wurtzite AlSb, (11-20) slab, film thickness 6.5 Å by HSE06@PBE => computed bandgap energy 1.03 eV; vs measured: bulk AlSb (sphalerite, F-43m): band gap 1.6 eV (298 K)
ordered Al0.75Ga0.25Sb0.25As0.75 in R3m by PET-OMAD-S (machine-learned potential) => modulus of rigidity (Hill average) 34.21 GPa, polycrystalline Young's modulus (Hill) 86.56 GPa, maximum zone-centre vibrational frequency of the computational cell 362.6 cm-1, ΔH_mix relative to Al3GaSb4 (P-43m) and Al3GaAs4 (P-43m) 21.14 meV per atom
Sr2CuO4 in I4/mmm by DFT-PBE => V/N 13.6 Å³/atom
NiCuSe2S2 in P2/m, (110) slab, film thickness 11.6 Å by DFT-PBEsol => density of states within about 0.2 eV of the Fermi energy 0.582 states/eV per atom
Al2Ga4P3As3 in P1 by GFN1-xTB (tight binding) => incompressibility 60 GPa
SnSiO4 in Pmn21 by DFT-PBE => V/N 10.2 Å³/atom
HfMoN2 in P-6m2 by DFT-PBE => density of states within about 0.4 eV of the Fermi energy 0.412 states/eV per atom
wurtzite InAs in P63mc, (10-10) slab, film thickness 7.5 Å by WC => conduction band minimum below the vacuum level 4.01 eV; vs measured: InAs (F-43m): electron affinity 4.9 eV
SnSi2Ge3 in P3m1, neutral Sn monovacancy (site 1 of 2), 36-atom host supercell, chemical potentials taken from the elemental phases by DFT-PBE => formation energy E_f 1.38 eV
ordered Sr0.5Ca0.5Br2 in R-3m, (11-20) slab, film thickness 7.8 Å by DFT (LDA) => conduction band minimum below the vacuum level 1.68 eV
GeSe2 in Fdd2, (010) slab, film thickness 10.1 Å by PW91 => computed bandgap energy 1.04 eV; vs measured: bulk GeSe2 (amorphous): optical gap 2.2 eV (optical absorption)
AlCu in Pmmn, (001) surface, 15.5 Å film by DFT-PBE => density of states within about 0.2 eV of the Fermi energy 0.357 states/eV per atom
WAs2 in C2/m by revPBE => computed bandgap energy 0.00 eV
ordered K0.2Na0.8Cl in C2/m, Cd replacing Na (site 1 of 2), 1 out of 12 by DFT-r2SCAN => a-axis length 7.048 Å, length of lattice vector b 4.070 Å, c-axis length 16.89 Å, average of the 6 shortest interatomic distances from the doping site 2.964 Å, per-atom volume change ΔV/V_0 1.927 %
RbBe2BO3F2 in R32, neutral F vacancy, 36-atom cell, from the pure elements by DFT-r2SCAN => formation energy E_f 7.01 eV
wurtzite GaSb in P63mc, (10-10) slab, film thickness 7.6 Å by PET-OMAD-S (machine-learned potential) => surface formation energy 0.45 J m-2
WVO4 in P21 by DFT-PBEsol => computed bandgap energy 0.00 eV
Na6S5O in P31m by DFT-PBEsol (remark: doubtful: the cell and its end members may not have kept one structure) => ΔH_mix relative to NaO (P-62m) and NaS (P-62m) -11.17 meV per atom
InAl3N4 in P3m1, neutral O interstitial, 32-atom cell by PBE+D3(BJ) => computed width of the largest electronic gap close to E_F 1.361 eV, computed energy of the lowest unoccupied state relative to the highest occupied state 1.361 eV
HfZr2O6 in C2 by DFT-PBE (remark: doubtful: it includes the strain energy of another functional's geometry) => formation energy from the elements -3.16 eV atom⁻¹
PtNiS2 in R3m, neutral Ni-on-S antisite (next to 3 Ni), 28-atom cell by rev-vdW-DF2 => mean outward relaxation of the nearest neighbours around the defect -0.143 Å, maximum atomic displacement in the host lattice 0.206 Å
rutile-type CaBr2 in P42/mnm, (001) slab, film thickness 6.6 Å by PBEsol+D3 => conduction band minimum below the vacuum level 2.14 eV
Hf3W3Al2C4 in P3m1 by DFT-PBEsol => density of states within about 0.4 eV of the Fermi energy 0.373 states/eV per atom
Au3AgIn in P3m1, Sn replacing In, 1 out of 6 by SevenNet-0 (machine-learned potential) => ΔE_sub 0.13 eV
InAlO3 in R-3c by DFT-PBEsol => one-third of the trace of the high-frequency dielectric tensor 4.537, orientationally averaged refractive index in the long-wavelength limit 2.130, Δn (n_e − n_o) -0.031
rutile RuO2 by SevenNet-l3i5 (machine-learned potential) => V/N 10.8 Å³/atom; vs measured: volume 10.45 Å³/atom (diffraction)
Ba2LaCu2TaO8 in P4/mmm, neutral Cu vacancy, 28-atom cell, from the pure elements by DFT-r2SCAN => formation energy E_f 1.77 eV
ordered Cd0.5Mg0.5Se in Pmc21 by PET-OMat-S (machine-learned potential) => incompressibility 44 GPa
Cs2TiPS in P2/m, Si replacing P, 1 out of 5 by PET-OMat-S (machine-learned potential) => ΔE_sub 1.42 eV
SrAl4 in I4/mmm, Zr substituting for Sr, 1 in 5 by DFT-PBE => a-axis length 4.364 Å, c-axis length 11.30 Å, average of the 16 shortest interatomic distances from the doping site 3.422 Å, per-atom volume change ΔV/V_0 -4.059 %
sinoite (Si2N2O), neutral O monovacancy, calculated in a cell of 30 atoms by DFT-PBEsol => mean outward relaxation of the nearest neighbours around the defect -0.246 Å, maximum atomic displacement in the host lattice 0.259 Å
ferroelectric LiTaO3 in R3c, Pb substituting for Li, 1 in 8 by DFT-PBEsol => ΔE_sub 4.56 eV